Cu3AgBr4 [P-43m, no. 215] / GGA-PBEsol / volume 23.4 Å³/atom
zinc-blende SiGe, N replacing Ge (N_Ge), 1 in 16 / GGA-PBE / substitution energy 1.62 eV
CoNiAl2 [Pmm2], (110) surface, 4.3 Å film / GGA-PBE / surface energy 1.33 J/m2
Ge3Si [R3m, no. 160], P replacing Ge (P_Ge) (next to 1 Ge and 3 Si), 1 in 21 / DFT-LDA (remark: doubtful) / substitution energy 0.43 eV
Al2PSb [P3m1, no. 156], (11-20) surface plane, 18.4 Å film / r²SCAN / mean distance to the nearest neighbour 2.434 Å / distance between the film's outermost nuclei 17.50 Å / shortest distance between two atoms 2.303 Å
NiCoB2 [P21/m, no. 11] / r2SCAN+rVV10 (remark: doubtful: it includes the strain energy of another functional's geometry) / energy of formation -0.29 eV/atom
ThPd2Si2 [I4/mmm] / GGA-PBEsol / density of states within about 0.2 eV of the Fermi level 0.449 states/eV per atom
SrZn5 [P6/mmm, no. 191] / r²SCAN / volume 18.2 Å³/atom; vs experiment: SrZn5 (Pnma): volume = 19.59 Å³/atom (diffraction)
KTiPBr [R3m, no. 160], (11-20) surface plane, 3.8 Å film / PET-OMat-S (machine-learned potential) / surface energy 0.25 J/m2
PtSSe [C2/m, no. 12], Br replacing S (Br_S), 1 in 12 / PBE+D3(BJ) / substitution energy 0.78 eV
MgSc2GeO6 [P21/c], (010) surface, 8.0 Å film / rigid-ion Morse (force field) / surface energy 1.83 J/m2
Ni3Sn4 [C2/m, no. 12] / GGA-PBE / volume 18.4 Å³/atom; vs experiment: volume = 17.86 Å³/atom (diffraction)